First-principles data

Q: What does MACE-MPA-0 (machine-learned potential) give for BaMnPBi (space group I4/mmm) (remark: not the ground state)?
A: The shear modulus (Hill average) is 25.09 GPa, the Young's modulus (Hill average) is 59.69 GPa, the elastic constant C11 is 66.52 GPa, the elastic constant C12 is 10.55 GPa, the elastic constant C13 is 16.04 GPa and the elastic constant C33 is 70.88 GPa.

Task: estimate the SevenNet-l3i5 (machine-learned potential) result for Hf₃Zr₂Si₄N (space group R3m) (remark: doubtful: it relaxed to a cell whose proportions differ from the given one's by over 8%).
Answer: shear modulus (Hill average) 50.07 GPa, Young's modulus (Hill average) 135.6 GPa, elastic constant C11 203.6 GPa, elastic constant C12 103.6 GPa, elastic constant C13 144.6 GPa and elastic constant C33 217.3 GPa

Q: What does SevenNet-l3i5 (machine-learned potential) give for HfNbSi₂O₈ (space group P2)?
A: The shear modulus (Hill average) is 51.16 GPa, the Young's modulus (Hill average) is 140.7 GPa, the Poisson's ratio (Hill average) is 0.375, the longitudinal speed of sound in a polycrystal is 6.713 km/s, the transverse speed of sound in a polycrystal is 2.998 km/s and the elastic Debye temperature is 451.8 K.

Q: What does PET-OMAD-S (machine-learned potential) give for ordered AlP₀.₈As₀.₂ (space group Cm)?
A: The shear modulus (Hill average) is 41.22 GPa, the Young's modulus (Hill average) is 105.4 GPa, the Poisson's ratio (Hill average) is 0.279, the Vickers hardness (empirical estimate) is 6.224 GPa, the longitudinal speed of sound in a polycrystal is 7.122 km/s and the transverse speed of sound in a polycrystal is 3.944 km/s.

Task: estimate the DFT (PBE) result for wurtzite indium antimonide (space group P6₃mc).
Answer: shear modulus (Hill average) 18.71 GPa, Young's modulus (Hill average) 47.92 GPa, elastic constant C11 63.18 GPa, elastic constant C12 25.68 GPa, elastic constant C13 18.86 GPa and elastic constant C33 74.83 GPa
When InSb (zincblende, F-43m) is measured, the shear modulus is 24.2 GPa (isotropic polycrystal average) and the Young's modulus is 61.9 GPa (isotropic polycrystal average).

Q: What does PET-OMAD-S (machine-learned potential) give for KNaPdH₄ (space group I-4m2)?
A: The shear modulus (Hill average) is 8.62 GPa, the Young's modulus (Hill average) is 22.37 GPa, the elastic constant C11 is 29.98 GPa, the elastic constant C12 is 15.25 GPa, the elastic constant C13 is 8.44 GPa and the elastic constant C33 is 41.68 GPa.

Q: What does PET-OMAD-S (machine-learned potential) give for ordered Ba₀.₅Sr₀.₅Ga₅ (space group P6/mmm)?
A: The shear modulus (Hill average) is 14.83 GPa, the Young's modulus (Hill average) is 40.37 GPa, the elastic constant C11 is 66.31 GPa, the elastic constant C12 is 33.63 GPa, the elastic constant C13 is 39.65 GPa and the elastic constant C33 is 83.47 GPa.

Q: What does MACE-MPA-0 (machine-learned potential) give for KBaSnNbO₆ (space group F-43m)?
A: The shear modulus (Hill average) is 88.89 GPa, the Young's modulus (Hill average) is 219.6 GPa, the elastic constant C11 is 267.9 GPa, the elastic constant C12 is 73.64 GPa, the elastic constant C44 is 83.78 GPa and the Poisson's ratio (Hill average) is 0.235.

Q: What does DFT-LDA give for ordered Zn₀.₇₅Cd₀.₂₅S₀.₇₅Se₀.₂₅ (space group Amm2)?
A: The shear modulus (Hill average) is 28.86 GPa, the Young's modulus (Hill average) is 76.77 GPa, the Poisson's ratio (Hill average) is 0.330, the longitudinal speed of sound in a polycrystal is 4.852 km/s and the transverse speed of sound in a polycrystal is 2.444 km/s.

Task: estimate the EAM (force field) result for FePtNi2 (space group Fm-3m).
Answer: shear modulus (Hill average) 60.29 GPa, Young's modulus (Hill average) 164.8 GPa, elastic constant C11 235.4 GPa, elastic constant C12 190.7 GPa, elastic constant C44 114.0 GPa and Poisson's ratio (Hill average) 0.366

Task: estimate the PET-MAD-S 1.6 (machine-learned potential) result for NaAg4Cl5 (space group C2/m).
Answer: shear modulus (Hill average) 8.58 GPa and Young's modulus (Hill average) 24.12 GPa

Q: What does SevenNet-0 (machine-learned potential) give for NaInF₄ (space group R-3m)?
A: The shear modulus (Hill average) is 21.84 GPa, the Young's modulus (Hill average) is 58.22 GPa, the elastic constant C11 is 102.5 GPa, the elastic constant C12 is 64.61 GPa, the elastic constant C13 is 34.10 GPa and the elastic constant C33 is 72.41 GPa.

Q: What does PET-OMAD-S (machine-learned potential) give for Cs₂PdC₂ (space group P-3m1)?
A: The shear modulus (Hill average) is 11.68 GPa, the Young's modulus (Hill average) is 31.23 GPa, the elastic constant C11 is 31.58 GPa, the elastic constant C12 is 18.28 GPa, the elastic constant C13 is 10.65 GPa and the elastic constant C33 is 217.4 GPa.

Task: estimate the PET-MAD-S 1.6 (machine-learned potential) result for L12 PdCu₃ (space group Pm-3m).
Answer: shear modulus (Hill average) 54.51 GPa, Young's modulus (Hill average) 144.4 GPa, elastic constant C11 177.2 GPa, elastic constant C12 117.1 GPa, elastic constant C44 81.11 GPa and Poisson's ratio (Hill average) 0.325

Q: What does SevenNet-0 (machine-learned potential) give for NbMoCo₄ (space group F-43m)?
A: The shear modulus (Hill average) is 57.91 GPa, the Young's modulus (Hill average) is 159.6 GPa, the elastic constant C11 is 281.1 GPa, the elastic constant C12 is 186.8 GPa and the elastic constant C44 is 66.42 GPa.

Task: estimate the SevenNet-0 (machine-learned potential) result for ordered Ca₀.₅Sr₀.₅RuO₃ (space group Imm2).
Answer: shear modulus (Hill average) 38.49 GPa, Young's modulus (Hill average) 106.8 GPa, Poisson's ratio (Hill average) 0.387, longitudinal speed of sound in a polycrystal 6.013 km/s, transverse speed of sound in a polycrystal 2.579 km/s and elastic Debye temperature 376.7 K

Q: What does MACE-MPA-0 (machine-learned potential) give for KZnLaH6 (space group P3m1)?
A: The shear modulus (Hill average) is 34.41 GPa, the Young's modulus (Hill average) is 82.98 GPa, the elastic constant C11 is 98.04 GPa, the elastic constant C12 is 27.25 GPa, the elastic constant C13 is 24.34 GPa and the elastic constant C33 is 77.81 GPa.

Task: estimate the PET-OMat-S (machine-learned potential) result for ordered Cd₀.₅Hg₀.₅CuS₂ (space group P3m1).
Answer: shear modulus (Hill average) 14.93 GPa, Young's modulus (Hill average) 41.43 GPa, elastic constant C11 79.47 GPa, elastic constant C12 49.98 GPa, elastic constant C13 45.89 GPa and elastic constant C33 117.4 GPa

Q: What does SevenNet-l3i5 (machine-learned potential) give for Lu2Mn2O7 (space group Fd-3m)?
A: The shear modulus (Hill average) is 97.83 GPa, the Young's modulus (Hill average) is 250.2 GPa, the elastic constant C11 is 323.3 GPa, the elastic constant C12 is 121.0 GPa, the elastic constant C44 is 95.69 GPa and the Poisson's ratio (Hill average) is 0.279.

Q: What does MACE-MPA-0 (machine-learned potential) give for Pt₄IrAl₃ (space group P3m1)?
A: The shear modulus (Hill average) is 60.78 GPa, the Young's modulus (Hill average) is 165.3 GPa, the elastic constant C11 is 253.5 GPa, the elastic constant C12 is 154.0 GPa, the elastic constant C13 is 151.5 GPa and the elastic constant C33 is 366.8 GPa.

Task: estimate the DFT (PBEsol) result for tin monosulfide (space group Fm-3m) (lattice parameters set to PbS values).
Answer: shear modulus (Hill average) 29.60 GPa, Young's modulus (Hill average) 72.52 GPa, elastic constant C11 107.8 GPa, elastic constant C12 12.05 GPa and elastic constant C44 21.23 GPa
Measurements on unstrained SnS (Pnma) find a shear modulus of 23.11 GPa (polycrystal, 97% dense, ultrasonic speeds) and a Young's modulus of 39.6 GPa (ultrasonic pulse echo).

Q: What does PET-MAD-S 1.6 (machine-learned potential) give for Nb2GeSn (space group P-6m2)?
A: The shear modulus (Hill average) is 57.64 GPa, the Young's modulus (Hill average) is 152.6 GPa and the Poisson's ratio (Hill average) is 0.323.

Q: What does rigid-ion Morse (force field) give for Ba₂SrZr₃O₉ (space group P4/mmm)?
A: The shear modulus (Hill average) is 102.5 GPa, the Young's modulus (Hill average) is 258.5 GPa, the elastic constant C11 is 383.1 GPa, the elastic constant C12 is 80.08 GPa, the elastic constant C13 is 79.12 GPa and the elastic constant C33 is 383.6 GPa.

Q: What does PET-OMat-S (machine-learned potential) give for ordered Cd₀.₅Hg₀.₅S₀.₅Se₀.₅ (space group P3m1)?
A: The shear modulus (Hill average) is 14.87 GPa, the Young's modulus (Hill average) is 40.34 GPa, the elastic constant C11 is 66.94 GPa, the elastic constant C12 is 39.58 GPa, the elastic constant C13 is 32.21 GPa and the elastic constant C33 is 79.62 GPa.

Task: estimate the r2SCAN+rVV10 result for BaHgO₂ (space group R-3m).
Answer: shear modulus (Hill average) 8.84 GPa, Young's modulus (Hill average) 25.15 GPa, elastic constant C11 64.18 GPa, elastic constant C12 34.45 GPa and elastic constant C13 49.09 GPa

Q: What does EAM (force field) give for Cu3Co2Ni (space group P4/mmm)?
A: The shear modulus (Hill average) is 66.12 GPa, the Young's modulus (Hill average) is 172.4 GPa, the elastic constant C11 is 265.4 GPa, the elastic constant C12 is 59.89 GPa, the elastic constant C13 is 120.5 GPa and the elastic constant C33 is 187.0 GPa.

Q: What does PET-MAD-S 1.6 (machine-learned potential) give for YAlN2 (space group R-3m)?
A: The shear modulus (Hill average) is 111.9 GPa, the Young's modulus (Hill average) is 279.3 GPa, the elastic constant C11 is 331.7 GPa, the elastic constant C12 is 133.3 GPa, the elastic constant C13 is 72.33 GPa and the elastic constant C33 is 445.6 GPa.

Q: What does PET-OMat-S (machine-learned potential) give for ordered Sn₀.₅Si₀.₅S₂ (space group I-4)?
A: The shear modulus (Hill average) is 10.76 GPa, the Young's modulus (Hill average) is 26.34 GPa, the elastic constant C11 is 31.44 GPa, the elastic constant C12 is -1.29 GPa, the elastic constant C13 is 15.67 GPa and the elastic constant C33 is 28.63 GPa.

Q: What does PET-OMAD-S (machine-learned potential) give for ordered LuIn₁.₅Ga₁.₅ (space group Pmm2)?
A: The shear modulus (Hill average) is 26.15 GPa and the Young's modulus (Hill average) is 69.16 GPa.

Q: What does PET-OMat-S (machine-learned potential) give for SrHfSb₂Te₂ (space group P4mm)?
A: The shear modulus (Hill average) is 22.21 GPa, the Young's modulus (Hill average) is 57.27 GPa, the elastic constant C11 is 72.83 GPa, the elastic constant C12 is 51.88 GPa, the elastic constant C13 is 21.75 GPa and the elastic constant C33 is 74.80 GPa.

Q: What does r2SCAN meta-GGA give for Gd2O3 (space group P-4m2)?
A: The shear modulus (Hill average) is 46.39 GPa, the Young's modulus (Hill average) is 122.4 GPa, the elastic constant C11 is 191.2 GPa, the elastic constant C12 is 99.04 GPa, the elastic constant C13 is 58.23 GPa and the elastic constant C33 is 201.6 GPa.
As measured, Gd2O3 (monoclinic, C2/m) has a shear modulus of 58 GPa (polycrystal, 293 K, zero porosity, read from graph). As measured, Gd2O3 (phase not stated) has a Young's modulus of 124 GPa (ceramic, containing about 2% Tb, sintered at 1500 C).

Task: estimate the DFT (PBEsol) result for ordered Cd₀.₂₅Zn₀.₇₅S (space group P-43m) (lattice parameters set to CdZn₃Se₄ values).
Answer: shear modulus (Hill average) 27.22 GPa, Young's modulus (Hill average) 65.12 GPa, elastic constant C11 61.53 GPa, elastic constant C12 22.81 GPa and elastic constant C44 34.21 GPa